First-principles data

Formula, Symmetry, System, Method, Remark, Result, measured
Ga5Al3As8, P3m1, "neutral As-on-Ga antisite (site 2 of 5), 48-atom cell", r2SCAN, doubtful, calculated widest gap near the Fermi level 0.461 eV, -
cadmium metastannate, #155, "neutral point defect Va_Sn, 30-atom simulation cell", PBE0, doubtful, calculated widest gap near the Fermi level 1.489 eV; calculated gap between filled and empty levels 1.489 eV, undoped CdSnO3 (Pnma): band gap = 3.0 eV (powder)
ordered Sn0.2Si0.8C, #156, -, LDA, -, calculated widest gap near the Fermi level 0.565 eV; calculated gap between filled and empty levels 0.565 eV, -
SiGe5, #119, "neutral point defect Ge_Si, 30-atom simulation cell", PBEsol, -, calculated widest gap near the Fermi level 0.283 eV; calculated gap between filled and empty levels 0.283 eV, -
ZrSnO4, #65, "point defect Al_Sn, 1 in every 4 substituted", PBEsol, -, calculated widest gap near the Fermi level 1.977 eV; calculated gap between filled and empty levels 0.000 eV, -
beta-TaNO, #14, "point defect P_O, 1 in every 8 substituted", PBE0@PBE, -, calculated widest gap near the Fermi level 1.782 eV; calculated gap between filled and empty levels 1.782 eV; net spin moment of the cell 1 μB; largest spin moment on one atom 0.218 μB, "undoped TaNO (P21/c): band gap = 2.4 eV (powder, metal-loaded photocatalyst)"
ordered Mg0.5Cd0.5Te, #156, -, HSE06@PBE, -, calculated widest gap near the Fermi level 2.178 eV; calculated gap between filled and empty levels 2.178 eV, -
Mo2SSe3, P3m1, "neutral S-on-Se antisite (site 1 of 3), 24-atom cell", HSE06@PBE, -, calculated widest gap near the Fermi level 1.287 eV; calculated gap between filled and empty levels 1.287 eV, -
B6N5P, #146, -, SCAN, -, calculated widest gap near the Fermi level 4.102 eV; calculated gap between filled and empty levels 4.102 eV, -
ZnGeCS, #24, "point defect Se_S, 1 in every 8 substituted", PBE0@PBE, -, calculated widest gap near the Fermi level 1.764 eV; calculated gap between filled and empty levels 1.764 eV, -
In2GaAs3, #119, -, HSE06, -, calculated widest gap near the Fermi level 0.712 eV; calculated gap between filled and empty levels 0.712 eV, -
Ta2O5, Cmmm, "F substituting for O (site 3 of 3), 1 in 20", PBE, -, calculated widest gap near the Fermi level 2.350 eV; calculated gap between filled and empty levels 0.000 eV, Ta2O5 (phase not stated): band gap = 4.0 eV (n-type)
15R-SiC, R3m, "Al substituting for Si (site 3 of 5), 6.67% Al", PBEsol, -, calculated widest gap near the Fermi level 1.808 eV; calculated gap between filled and empty levels 0.000 eV, "undoped SiC (15R, R3m): band gap = 3.05 eV (indirect, exciton gap)"
ZnO, P42/mnm, "F substituting for O, 1 in 16", RPBE, -, calculated widest gap near the Fermi level 1.112 eV; calculated gap between filled and empty levels 0.000 eV, "undoped ZnO (wurtzite, P63mc): band gap = 3.2 eV"
ordered In0.375Ga0.25Al0.375N, #156, "neutral point defect Ga_In (site 1 of 3), 48-atom simulation cell", PBE+D4, -, calculated widest gap near the Fermi level 0.503 eV; calculated gap between filled and empty levels 0.503 eV, -
AlSi5Ge6, Cm, far pair, PBE, -, calculated widest gap near the Fermi level 0.314 eV; calculated gap between filled and empty levels 0.000 eV, -